Simulation summary

crystal, symmetry, system, theory, remark, V/N [A^3/atom], measured
carbon disulfide (CS2), Pnma, -, HSE06+D3, -, 29.8, -
magnesium scandium sulfide (MgSc2S4), R-3m, -, r2SCAN+rVV10, -, 23.6, MgSc2S4 (Fd-3m): volume 21.43 Å³/atom (diffraction)
Y4InGaN2, P-6m2, -, r2SCAN+SOC, -, 20.5, -
NbRu2Fe, P4/mmm, -, rVV10, -, 15.0, -
IrInS4, P2/m, -, PBEsol, -, 18.8, -
BiCl6Cs2Li, Fm-3m, -, vdW-DF-cx, -, 29.5, -
O6Pb2SnZr, P4/mmm, -, MACE-MPA-0 (machine-learned potential), -, 14.4, -
Zr2Nb5, I4/mmm, -, SevenNet-0 (machine-learned potential), -, 19.9, -
As2BiO10Ta, Fmm2, at 8 GPa, r²SCAN, -, 11.2, -
CoRu4Ti2W, C2/m, -, PET-OMat-S (machine-learned potential), -, 14.3, -
Pt5PbP, P4/mmm, +2.4% biaxial strain in the (110) plane, PET-OMat-S (machine-learned potential), -, 17.3, -
indium bismuthide (InBi), P4_2/mnm, -, r²SCAN, -, 40.7, InBi (P4/nmm): volume 29.88 Å³/atom (diffraction)
CuFSeSr, P4/nmm, -1.5% biaxial strain in the (001) plane, PBEsol, -, 17.4, unstrained CuFSeSr (P4/nmm): volume 18.25 Å³/atom (diffraction)
α-C2SiTi3, -, at 1.5 GPa, r2SCAN+rVV10, -, 11.9, C2SiTi3 (P63/mmc) at ambient pressure: volume 11.89 Å³/atom (diffraction)
Ga2SSe2, R3m, -, r2SCAN+D3(BJ), -, 20.7, -
AlBN2, P-6m2, -, BEEF-vdW, doubtful: it relaxed to a cell whose proportions differ from the given one's by over 8%, 13.9, -